DFT results

With PET-OMAD-S (machine-learned potential), we obtain for Cd4Se3S (Pm-3m) (-1% biaxial strain in the (001) plane) a V/N of 21 Å³ per atom.
Calculations on tetragonal LaVO4 (I41/amd) (+2% biaxial strain in the (100) plane) with PET-OMat-S (machine-learned potential) yield a V/N of 16 Å³ per atom. In the lab, unstrained LaVO4 (P21/c) shows a volume of 13.90 Å³/atom (293 K, diffraction).
Calculations on HfSSe (P3m1, trigonal) with GW (G0W0@PBE) yield a calculated direct gap Eg,dir of 2.427 eV.
Calculations on Al2NP (R3m) (-1.2% biaxial strain in the (0001) plane) with PBEsol yield a calculated E_gap of 0.0 eV.
With PBE+D3(BJ), we obtain for CdI2-type platinum dioxide (biaxially strained by +1.2% in the (0001) plane) a softest optical mode frequency at q = 0 (negative if unstable) of 489.2 cm⁻¹ and a direction-averaged optical dielectric constant of 9.016.
Calculations on Li₂PbSn (P4/mmm, tetragonal) (uniaxial strain ε = +3% along [110]) with vdW-DF-cx (remark: doubtful) yield a strain energy of 2.802 meV per atom.
With r²SCAN+rVV10, we obtain for ZrSn₃S₃Se₅ (P3m1, trigonal) an orientationally averaged effective hole mass (harmonic average) of 0.848 m_0.
Calculations on Ti₃Mo₃Al₂C₄ (P3m1, trigonal) ((101̄0) in-plane biaxial strain of +2%, no out-of-plane cell relaxation) with PBE yield a DOS within ~0.4 eV of EF of 0.470 states/eV per atom, a strain energy of 13.33 meV per atom and an average in-plane stress (σxx + σyy)/2 (tensile > 0) of 8.234 GPa.